At the r²SCAN level, orthorhombic Y2Au4Zn5 in Fmmm shows a V_zz(Au) of -8.97 ×10²¹ V/m², an asymmetry parameter of the electric field gradient at Au of 0.25, a modulus of the gold nuclear quadrupole coupling e²Qq/h of 119 MHz and a highest Au NQR frequency of 59.9 MHz.

According to r2SCAN + spin-orbit coupling, monoclinic Fe6O7F5 in C2 has a magnetocrystalline anisotropy energy per unit volume of 0.16 MJ/m³ and a magneto-crystalline anisotropy energy E_MCA of 0.032 meV per magnetic atom.

According to r2SCAN+rVV10, HgMnGa4Se8 in C2 has a V_zz(Hg) of 2.57 ×10²¹ V/m², an asymmetry parameter of the electric field gradient at Hg of 0.26, a modulus of the mercury nuclear quadrupole coupling e²Qq/h of 24.1 MHz and a highest Hg NQR frequency of 12.2 MHz.

At the r²SCAN level, triclinic CsZnBP2O8 in P-1 (at 300 K) shows a lattice thermal conductivity of a polycrystal with 100 nm grains of 1.1 W m-1 K-1, a phonon thermal diffusivity of 0.67 mm²/s and a heat-capacity-weighted mean anharmonic linewidth relative to frequency (%) of 2.8.

At the r2SCAN with HSE06 band edges level, O_P in γ-MnP4 (site 4a at 0.2 0.25 0.44) shows a number of unpaired electrons in the +1 charge state of 2.

At the r2SCAN + spin-orbit coupling level, tetragonal Fe5B2P in I4/mcm shows a magnetocrystalline anisotropy energy per unit volume of -0.073 MJ/m³ and a magneto-crystalline anisotropy energy E_MCA of -0.0071 meV per magnetic atom. When it is measured, the magnetic anisotropy constant is 0.38 MJ/m³ (at room temperature, on a single crystal).

According to r²SCAN, the Mössbauer hyperfine parameters of 197Au in triclinic Mg7Ir2Au2 in P-1 has an Au quadrupole splitting of -2.48 mm/s, a V_zz(Au) of -22.7 ×10²¹ V/m² and an asymmetry parameter of the electric field gradient at Au of 0.40.

At the r2SCAN + spin-orbit coupling level, tetragonal ScCoCuSi2 in I-4m2 shows a magnetocrystalline anisotropy energy per unit volume of 0.24 MJ/m³, a magneto-crystalline anisotropy energy E_MCA of 0.11 meV per magnetic atom, a μ₀H_a of 2.7 T, a hardness parameter κ of 2.40 and a theoretical maximum energy product of 11 kJ/m³.